Pt4CuAuIn2 in P4/nmm, 2 + 2 superlattice | TM | density of states N(E) averaged over approximately EF ± 0.4 eV: 0.311 states/eV per atom
HgBiAs in R3m | DFT-HSE06 | density of states N(E) averaged over approximately EF ± 0.4 eV: 0.266 states/eV per atom
HfNbPt2Si2 in Pmn21 | LDA (VWN) | density of states N(E) averaged over approximately EF ± 0.4 eV: 0.467 states/eV per atom
Ca4Pt4AlCd in Pmmm, 1 + 1 superlattice | DFT-PBEsol | density of states N(E) averaged over approximately EF ± 0.4 eV: 0.397 states/eV per atom
NbVTe4 in P-3m1, 3/3 superlattice | rev-vdW-DF2 | density of states N(E) averaged over approximately EF ± 0.4 eV: 0.757 states/eV per atom | spin polarization near the Fermi level: 16.34 % | maximum site-projected spin moment: 0.875 μB
Hf4C3S in Cmmm | WC | density of states N(E) averaged over approximately EF ± 0.4 eV: 0.255 states/eV per atom
D03 Fe3Ge | DFT (LDA) | density of states N(E) averaged over approximately EF ± 0.4 eV: 1.034 states/eV per atom | spin polarization near the Fermi level: 6.47 % | maximum site-projected spin moment: 2.442 μB [measured: Fe3Ge (Pm-3m): ordered moment 2.2 μB (for Fe, magnetization and Mossbauer spectroscopy)]
LiPd2 in Fd-3m | rSCAN | density of states N(E) averaged over approximately EF ± 0.4 eV: 0.443 states/eV per atom
Pd2AlCu in P4/mmm, 1/1 superlattice | MS2 | density of states N(E) averaged over approximately EF ± 0.4 eV: 0.205 states/eV per atom
HfZrAg2Sn4 in P4mm | optB88-vdW | density of states N(E) averaged over approximately EF ± 0.4 eV: 0.436 states/eV per atom
Sc2NiRuGa2 in Pmma, 1 + 1 superlattice | DFT-PBEsol | density of states N(E) averaged over approximately EF ± 0.4 eV: 0.794 states/eV per atom | isotropic shear modulus μ (Hill approximation): 61.10 GPa | Young's modulus E in the Hill approximation: 160.0 GPa | Poisson's ratio νH in the Hill approximation: 0.309 | vL (polycrystal): 5.634 km s⁻¹ | vt (polycrystal): 2.961 km s⁻¹
ordered Al0.5Ga0.5 in C2/m, 2/2 superlattice | r2SCAN+D3(BJ) | density of states N(E) averaged over approximately EF ± 0.4 eV: 0.348 states/eV per atom
Nb2Ir3Ru3 in P-3m1, 2/2 superlattice | DFT-r2SCAN | density of states N(E) averaged over approximately EF ± 0.4 eV: 0.928 states/eV per atom
LaYMgAl in P4mm | DFT (LDA) | density of states N(E) averaged over approximately EF ± 0.4 eV: 0.830 states/eV per atom
Cu6InSn in P-3m1, 2/2 superlattice | DFT-r2SCAN | density of states N(E) averaged over approximately EF ± 0.4 eV: 0.281 states/eV per atom
Cu3AsS4 in P-43m | DFT-PBEsol | density of states N(E) averaged over approximately EF ± 0.4 eV: 0.385 states/eV per atom
ordered AlSb0.5As0.5 in P-3m1, 2/2 superlattice | DFT-r2SCAN | density of states N(E) averaged over approximately EF ± 0.4 eV: 0.301 states/eV per atom | isotropic shear modulus μ (Hill approximation): 28.46 GPa | Young's modulus E in the Hill approximation: 75.98 GPa | Poisson's ratio νH in the Hill approximation: 0.335 | vL (polycrystal): 4.775 km s⁻¹ | vt (polycrystal): 2.380 km s⁻¹
Ti2CuZn3 in R-3m | DFT-r2SCAN | density of states N(E) averaged over approximately EF ± 0.4 eV: 0.487 states/eV per atom | spin polarization near the Fermi level: 1.59 % | maximum site-projected spin moment: 1.133 μB
V2Rh in C2/m | TM | density of states N(E) averaged over approximately EF ± 0.4 eV: 1.036 states/eV per atom
Sr4CdInSi2 in Pmm2, 1 + 1 superlattice | DFT (LDA) | density of states N(E) averaged over approximately EF ± 0.4 eV: 0.626 states/eV per atom
cobalt monoboride in Pnma | MN15-L (remark: doubtful: the average over energy may be far from the value at the Fermi level itself, and can even change the other way) | density of states N(E) averaged over approximately EF ± 0.4 eV: 0.328 states/eV per atom
ordered TiSe0.5S0.5 in P-6m2, 2/2 superlattice | DFT-PBEsol | density of states N(E) averaged over approximately EF ± 0.4 eV: 0.345 states/eV per atom
La2Rh2Pd2BiSbAs2 in P21/m, 2/2 superlattice | DFT-PBEsol | density of states N(E) averaged over approximately EF ± 0.4 eV: 0.438 states/eV per atom
BaSrMg2Co2Ga4 in P4/mmm, 1/1 superlattice | WC | density of states N(E) averaged over approximately EF ± 0.4 eV: 0.559 states/eV per atom
indium monosulfide in Fm-3m | HSE12s | density of states N(E) averaged over approximately EF ± 0.4 eV: 0.390 states/eV per atom
MgAgHf2Zr2Pd2 in P4mm, 1/1 superlattice | SCAN | density of states N(E) averaged over approximately EF ± 0.4 eV: 0.511 states/eV per atom
Ba8PbGeP2 in P4/mmm, 2/2 superlattice | DFT-HSE06 | density of states N(E) averaged over approximately EF ± 0.4 eV: 0.459 states/eV per atom
ordered Ta0.5Nb0.5Te2 in P3m1, 2/2 superlattice | HSE06+D3(BJ) | density of states N(E) averaged over approximately EF ± 0.4 eV: 0.638 states/eV per atom
HfNi2Si2 in I4/mmm | DFT-HSE06 | density of states N(E) averaged over approximately EF ± 0.4 eV: 0.355 states/eV per atom
HfVTe4 in P-3m1, 2 + 2 superlattice | LDA+SOC | density of states N(E) averaged over approximately EF ± 0.4 eV: 0.661 states/eV per atom | maximum site-projected spin moment: 1.376 μB | largest orbital moment magnitude on any atom: 0.034 μB
ScTi2Co in P21/m | optB88-vdW | density of states N(E) averaged over approximately EF ± 0.4 eV: 1.285 states/eV per atom
CaAuZn in Pnma | MGGAC | density of states N(E) averaged over approximately EF ± 0.4 eV: 0.506 states/eV per atom